Experimentally, MnPt (P4/mmm) has an ordered moment of 4.3 μB (for Mn, neutron diffraction). DFT (LDA) gives CuAu-I-type MnPt an electronic DOS in a window of about ±0.4 eV centered on the Fermi energy of 0.668 states/eV per atom and a maximum site-projected spin moment of 3.417 μ_B.
MACE-MPA-0+D3(BJ) (machine-learned potential) gives half-Heusler NiTiSi a lowest optical phonon frequency at Γ (imaginary shown as negative) of 257.1 cm⁻¹.
RPBE gives NiPdPtMn (space group Pmmm) an electronic DOS in a window of about ±0.2 eV centered on the Fermi energy of 0.866 states/eV per atom, a mean Fermi speed of 3.366 10⁵ m/s, a spin polarization near the Fermi level of 2.59 % and a maximum site-projected spin moment of 3.485 μ_B.
DFT-PBEsol predicts that ZrHfMg<sub>2</sub>O<sub>6</sub> (space group I4/m) has a CBM effective mass of 0.33 m₀.
DFT-r2SCAN gives a freestanding sheet of PtAsF (remark: doubtful) an electron affinity χ of 4.22 eV.
rev-vdW-DF2 predicts that TaHfN<sub>2</sub> (space group Amm2) (under uniaxial strain of +3% in the [001] direction) has an electronic DOS in a window of about ±0.4 eV centered on the Fermi energy of 0.319 states/eV per atom.
DFT (LDA) predicts that VMoP<sub>2</sub>I<sub>2</sub> (space group P-6m2) (0.5 GPa) (remark: doubtful) has a magnetization M of 0.29 μ_B/atom.
DFT-PBE gives a sheet of SnSb2S2Te2 (+2% biaxial strain in its plane) a calculated direct gap E<sub>g</sub>,dir of 0.450 eV.
Experimentally, CsBr (Pm-3m) has a band gap of 7.3 eV. PBE0 predicts that cesium bromide (space group P6<sub>3</sub>/mmc) has a calculated bandgap energy of 5.94 eV.
RPBE predicts that NiLiO<sub>6</sub>Cl (space group P312) has a mean atomic volume of 10.5 A^3/atom.
PBE+D3(BJ) predicts that antimony(III) telluride (space group Immm) has an electronic DOS in a window of about ±0.2 eV centered on the Fermi energy of 0.628 states/eV per atom and an energy relative to the C2/m phase of 67.18 meV per atom.
BLYP predicts that Pd2Si (space group Fm-3m) (remark: without LO-TO splitting) has a highest optical phonon frequency at Γ of 256 cm⁻¹.
DFT-PBE gives Ru<sub>2</sub>SrBaO<sub>6</sub> (space group Amm2) (under uniaxial strain of +1% in the [100] direction) a lattice constant a of 7.607 Å, a unit-cell edge length b of 3.276 Å, a unit-cell edge length c of 10.41 Å, a crystal density of 6.695 g cm⁻³, an average nearest-neighbour interatomic distance of 2.135 Å and a min. O–1NN distance of 1.965 Å.
PBE+U gives EuLiB<sub>3</sub>S<sub>6</sub> (space group Cc) a maximum site-projected spin moment of 6.740 μ_B.
PW91 gives fcc cadmium metal (remark: doubtful) a mean Fermi speed of 14.26 10⁵ m/s and a total energy relative to the hexagonal close-packed (A3) phase of 17.19 meV per atom.
DFT-r2SCAN gives TiWO5 (space group Pm) (+2% biaxial strain in the (001) plane) a calculated bandgap energy of 1.63 eV.